We ran r²SCAN on a sheet of Bi2Te3 and found that its ionization potential is 5.59 eV.
We ran DFT-LDA on HgCdMgSe3 (P3m1) and found that its elastic Debye temperature is 167.8 K.
We ran GGA-PBE on MoSnO5 (Pm) and found that its calculated band gap is 0.79 eV.
We ran GGA-PBE on ordered ZnGe0.5Si0.5N2 (P21) (-2% uniaxial deformation along [100]) and found that its calculated smallest direct gap is 2.526 eV.
We ran PBE+D3 on InSb3SeTe5 (Cm) (remark: doubtful: it includes the strain energy of another functional's geometry) and found that its energy of formation is -0.13 eV per atom.
We ran GGA-PBEsol on ordered Sc0.25In0.75N (P3m1) (+0.8% biaxial strain parallel to (0001)) and found that its lattice constant a is 3.557 Å, its lattice constant c is 11.08 Å, its density is 6.091 g/cm³, its mean distance to the nearest neighbour is 2.133 Å, its shortest distance from N to its first shell of neighbours is 2.083 Å and its longest distance from N to its first shell of neighbours is 2.174 Å.
When GeBi2Te4 (R3m) (-1.5% biaxial strain in the (0001) plane) is calculated with rVV10, the volume is 33.7 Å³ per atom. When unstrained GeBi2Te4 (R-3m) is measured, the volume is 29.61 Å³/atom (diffraction).
When ordered Sn0.125Si0.875C (P3m1) is calculated with MACE-MPA-0 (machine-learned potential) (remark: without LO-TO splitting), the top optical phonon is 857 cm⁻¹.
When SiIn (I-4m2) (under 0.5 GPa) is calculated with PET-OMat-S (machine-learned potential), the volume is 21.4 Å³ per atom.
We ran GGA-PBEsol on ordered Mg0.75Hg0.25O (Cm) and found that its calculated band gap is 0.58 eV.
We ran GGA-PBEsol on Ti2Ta2VZrC6 (P3m1) (-3% biaxial strain parallel to (0001)) and found that its strain normal to the (0001) plane is 1.961 %.
We ran GGA-PBEsol on a sheet of MoS2 and found that its ionization potential is 5.97 eV.
We ran r²SCAN on Nb3AsP2 (C2) and found that its volume is 16.5 Å³ per atom.
When a two-dimensional (2D) nanosheet of VTe2 is calculated with DFT-LDA, the spin polarisation near the Fermi level is -16.10 %.
We ran PET-OMat-S (machine-learned potential) on wurtzite CdTe (P63mc) and found that its volume is 36.4 Å³ per atom. In experiments on CdTe (F-43m), the volume is 34.01 Å³/atom (diffraction).
When CdCl2 (R-3m) (-0.75% biaxial strain parallel to (0001)) is calculated with r2SCAN+D3(BJ) (remark: without LO-TO splitting), the top optical phonon is 236 cm⁻¹.